Simulation summary

Within DFT-PBE, rhombohedral Ta3Nb3Sb2 in R32, No. 155 (m/n superlattice, m = 1, n = 1) is found to have an average DOS within approximately ±0.4 eV of the Fermi level of 0.535 states/eV per atom.

Within DFT-PBEsol, orthorhombic HfBiZn in Pmmn, No. 59 (m/n superlattice, m = 2, n = 2) is found to have an average DOS within approximately ±0.4 eV of the Fermi level of 0.504 states/eV per atom.

Within optB88-vdW, monoclinic TiTaWVC2 in Pm, No. 6 (m/n superlattice, m = 2, n = 2) (remark: doubtful: the average over energy may be far from the value at the Fermi level itself, and can even change the other way) is found to have an average DOS within approximately ±0.4 eV of the Fermi level of 0.469 states/eV per atom.

monoclinic Sc2TaNbAuAg in Cm, No. 8 (m/n superlattice, m = 2, n = 2) was studied in DFT-PBE, where its average DOS within approximately ±0.4 eV of the Fermi level equals 0.747 states/eV per atom.

Within DFT-PBEsol, trigonal AuCu2 in P-3m1, No. 164 is found to have an average DOS within approximately ±0.4 eV of the Fermi level of 0.298 states/eV per atom.

monoclinic Hf2TiSnC2O2 in Pm, No. 6 (m/n superlattice, m = 1, n = 1) was studied in LAK, where its average DOS within approximately ±0.4 eV of the Fermi level equals 0.152 states/eV per atom.

monoclinic CuNiInSb in Pm, No. 6 (m/n superlattice, m = 1, n = 1) was studied in DFT-PBE, where its average DOS within approximately ±0.4 eV of the Fermi level equals 0.445 states/eV per atom.

Ta2NbN3 in P-62m was studied in r2SCAN+rVV10, where its average DOS within approximately ±0.4 eV of the Fermi level equals 0.056 states/eV per atom.

Within DFT-PBE, hexagonal NbCrAlC in P6_3mc, No. 186 is found to have an average DOS within approximately ±0.4 eV of the Fermi level of 0.585 states/eV per atom.

Within DFT (LDA), trigonal Cu2AlInO4 in P3m1, No. 156 (m/n superlattice, m = 1, n = 1) (remark: doubtful: the run may have ended in a false, metastable or unconverged electronic or spin state) is found to have an average DOS within approximately ±0.4 eV of the Fermi level of 0.437 states/eV per atom, a spin polarisation of the electronic states near the Fermi level of -34.67 % and a maximum local spin moment of 0.521 μB.

Within rVV10, TiGaAl2Sb2As2 in P-4m2 (2 + 2 superlattice) (remark: doubtful) is found to have an average DOS within approximately ±0.4 eV of the Fermi level of 0.416 states/eV per atom and a spin polarisation of the electronic states near the Fermi level of 72.85 %.

Within r2SCAN+D3(BJ), 1T-TiSeS in P3m1 (1 + 1 superlattice) (remark: doubtful) is found to have an average DOS within approximately ±0.4 eV of the Fermi level of 0.181 states/eV per atom.

Sc2ZrAs2S2 in Pmmm was studied in DFT-PBE, where its average DOS within approximately ±0.4 eV of the Fermi level equals 0.378 states/eV per atom.

cubic Co2FeSi in Fm-3m, No. 225 was studied in DFT-r2SCAN (remark: doubtful), where its average DOS within approximately ±0.4 eV of the Fermi level equals 0.257 states/eV per atom and its spin polarisation of the electronic states near the Fermi level equals 15.79 %.

trigonal VGeSe4 in P-3m1, No. 164 (m/n superlattice, m = 2, n = 2) was studied in optB86b-vdW (remark: doubtful: the average over energy may be far from the value at the Fermi level itself, and can even change the other way), where its average DOS within approximately ±0.4 eV of the Fermi level equals 0.533 states/eV per atom.

Within optB88-vdW, orthorhombic PdNiSi2 in Pmmn, No. 59 is found to have an average DOS within approximately ±0.4 eV of the Fermi level of 0.300 states/eV per atom.

Within RPBE, tulameenite (FePt2Cu) (remark: not the ground state) is found to have an average DOS within approximately ±0.4 eV of the Fermi level of 0.708 states/eV per atom, a spin polarisation of the electronic states near the Fermi level of -52.18 % and a maximum local spin moment of 3.164 μB.

Within DFT-r2SCAN, monoclinic Pt2NiPdGe2Si2 in Pm, No. 6 (m/n superlattice, m = 1, n = 1) is found to have an average DOS within approximately ±0.4 eV of the Fermi level of 0.273 states/eV per atom.

trigonal CoTe2 in P-3m1, No. 164 was studied in AM05, where its average DOS within approximately ±0.4 eV of the Fermi level equals 0.618 states/eV per atom.

Within WC, orthorhombic TiNbTa2Si8 in C222, No. 21 (m/n superlattice, m = 1, n = 1) is found to have an average DOS within approximately ±0.4 eV of the Fermi level of 0.325 states/eV per atom.

trigonal Ni2SnBi in P-3m1, No. 164 (m/n superlattice, m = 4, n = 4) was studied in DFT-r2SCAN, where its average DOS within approximately ±0.4 eV of the Fermi level equals 0.527 states/eV per atom.

trigonal Be2YNbSiGe in P3m1, No. 156 (m/n superlattice, m = 1, n = 1) was studied in WC, where its average DOS within approximately ±0.4 eV of the Fermi level equals 0.246 states/eV per atom.

Within DFT-PBEsol, Hf4Pt2AlGa in Pmmm (1 + 1 superlattice) is found to have an average DOS within approximately ±0.4 eV of the Fermi level of 0.822 states/eV per atom.

Within DFT (LDA), trigonal HfMoCN in P-3m1, No. 164 (m/n superlattice, m = 4, n = 4) is found to have an average DOS within approximately ±0.4 eV of the Fermi level of 0.553 states/eV per atom.

rhombohedral Zn2C2Co3Ni3 in R-3m, No. 166 (m/n superlattice, m = 1, n = 1) was studied in DFT-PBEsol, where its average DOS within approximately ±0.4 eV of the Fermi level equals 0.700 states/eV per atom.

orthorhombic Hf4CN in Cmmm, No. 65 (m/n superlattice, m = 1, n = 1) was studied in PW91, where its average DOS within approximately ±0.4 eV of the Fermi level equals 0.482 states/eV per atom.

ZrMoN2 in P-6m2 was studied in DFT (LDA), where its average DOS within approximately ±0.4 eV of the Fermi level equals 0.513 states/eV per atom.

Within DFT-PBEsol, rhombohedral Ni3SeS in R3, No. 146 (m/n superlattice, m = 1, n = 1) is found to have an average DOS within approximately ±0.4 eV of the Fermi level of 0.470 states/eV per atom.

Within DFT-PBE, Fe2CoNiB4 in Pm (1 + 1 superlattice) is found to have an average DOS within approximately ±0.4 eV of the Fermi level of 0.573 states/eV per atom, a spin polarisation of the electronic states near the Fermi level of -37.57 % and a maximum local spin moment of 0.889 μB.

tetragonal InLiO in P4/mmm, No. 123 was studied in DFT-PBE, where its average DOS within approximately ±0.4 eV of the Fermi level equals 0.173 states/eV per atom.

Within revPBE, tetragonal TiCo2Al in P4/mmm, No. 123 is found to have an average DOS within approximately ±0.4 eV of the Fermi level of 0.496 states/eV per atom, a spin polarisation of the electronic states near the Fermi level of 51.45 % and a maximum local spin moment of 0.707 μB. Experiment gives TiCo2Al (Fm-3m) an ordered moment of 0.35 μB (for Co).

Within r2SCAN+SOC, monoclinic PbGePAs in Cm, No. 8 is found to have an average DOS within approximately ±0.4 eV of the Fermi level of 0.311 states/eV per atom.